crystal & space group & case & method & remark & result & measured \\
\hline
RuCu3Al8 & C222 & - & LDA & - & DOS within ~0.4 eV of E$_F$ 0.396 states/eV per atom & - \\
Ti2AlN & Cmcm & neutral Ti vacancy, under -0.5% of biaxial strain in the (10-10) plane (on the ordered crystal's own axes), 32-atom cell & r²SCAN+rVV10 & - & DOS within ~0.4 eV of E$_F$ 0.400 states/eV per atom & - \\
PbMgSSe & #160 & (11$\bar{2}$0)-oriented surface, slab thickness = 6.0 Å & PBE & - & VBM depth below vacuum 4.42 eV & - \\
L10 FeNi & P4/mmm & (110) surface, 5.2 Å film & PBEsol & - & DOS within ~0.2 eV of E$_F$ 0.990 states/eV per atom; spin polarisation of the electronic states near the Fermi level -65.02 %; largest atomic spin magnetic moment 2.942 μ_B & - \\
Sc3AlN4 & R-3m & (11-20) surface, 7.8 Å film & r2SCAN & - & electron affinity χ 2.88 eV & - \\
fcc silver & - & substitutional Pd (Pd$_{Ag}$), on 1 of 27 sublattice sites & r2SCAN & doubtful & DOS within ~0.4 eV of E$_F$ 0.242 states/eV per atom & - \\
Pt$_6$GeSi$_2$ & #174 & - & optB88-vdW & - & formation energy from the elements -0.41 eV per atom & - \\
ordered Mg$_{0.5}$Zn$_{0.5}$O & #31 & - & r2SCAN & - & formation energy from the elements -2.22 eV per atom & - \\
PtPdGeSi & #26 & - & r2SCAN & doubtful: it includes the strain energy of another functional's geometry & formation energy from the elements -0.50 eV per atom & - \\
boron phosphide (BP) & #187 & neutral O interstitial defect (O$_{i}$), calculated in a cell of 36 atoms & TASK & - & calculated largest E$_g$ near the Fermi energy 0.919 eV; calculated gap between the highest occupied and lowest unoccupied levels 0.919 eV & undoped BP (F-43m): band gap 2.0 eV (300 K) \\
HfSeTe & P3m1 & - & PBE+D3(BJ) & - & formation energy from the elements -1.07 eV per atom & - \\
PbSnSe2Te & R3m & sheet, 1 layer & r²SCAN+rVV10+SOC & doubtful: it includes the strain energy of another functional's geometry & formation energy from the elements -0.24 eV per atom & - \\
InAlAs2 & P-3m1 & (10-10) surface, 10.0 Å film & r2SCAN & - & γ$_{surf}$ 0.64 J m-2 & - \\
indium gallium selenide (In$_5$GaSe$_6$) & - & 2D form & PBEsol & - & a 3.941 Å; b 20.51 Å; average distance from each atom to its closest neighbor 2.590 Å; separation of the outermost nuclei along the surface normal 5.421 Å; average bond length from Se to its 3 closest atoms 2.609 Å & - \\
BaCaTiNbO$_6$ & #47 & - & MACE-MPA-0 (machine-learned potential) & - & maximum zone-centre vibrational frequency of the computational cell 616.8 cm-1 & - \\
ordered Ti$_2$Ga$_{0.5}$Al$_{0.5}$C & #187 & neutral Ga monovacancy (V$_{Ga}$), 32-site supercell, all Δμ = 0 relative to the elemental phases & SevenNet-l3i5 (machine-learned potential) & - & defect formation enthalpy ΔH$_f$ 2.35 eV & - \\
wurtzite cadmium telluride & - & (11$\bar{2}$0)-oriented surface, slab thickness = 11.7 Å & PBE & - & average distance from each atom to its closest neighbor 2.812 Å; separation of the film's two opposite outermost atomic planes 9.683 Å; shortest interatomic distance d$_{min}$ 2.773 Å & - \\
indium manganese hydride (InMnH$_3$) & #160 & - & PBEsol & - & a 4.732 Å; lattice parameter c 6.174 Å & - \\
Al2TaNbO8 & Cm & neutral Al vacancy (site 1 of 2), 36-atom cell & LDA & - & M$_{tot}$ per cell 3 μ_B; largest atomic spin magnetic moment 0.490 μ_B & - \\
intermetallic CoNiRu & #44 & (0 1 0)-oriented surface, slab thickness = 8.8 Å & PBEsol & - & DOS within ~0.2 eV of E$_F$ 1.635 states/eV per atom & - \\
intermetallic NiCu$_2$ & #225 & (1 1 1)-oriented surface, slab thickness = 15.9 Å & PET-OMat-S (machine-learned potential) & - & γ$_{surf}$ 1.18 J m-2 & - \\
Nb & - & (001) film, about 10 Å thick, with Ta for the outermost Nb & PBEsol & - & DOS within ~0.2 eV of E$_F$ 0.885 states/eV per atom & - \\
lithium silver iodide (LiAg$_3$I$_4$) & #215 & Zn-on-Li substitution (Zn$_{Li}$), on 1 of 4 sublattice sites & PBEsol & - & a 6.440 Å; mean distance between the dopant and its 4 nearest neighbours 2.828 Å; lattice volume change on a per-atom basis 0.945 % & - \\
Ga$_6$As$_2$Sb$_3$P & #8 & - & PBEsol & - & mean atomic volume 25.0 Å3/atom & - \\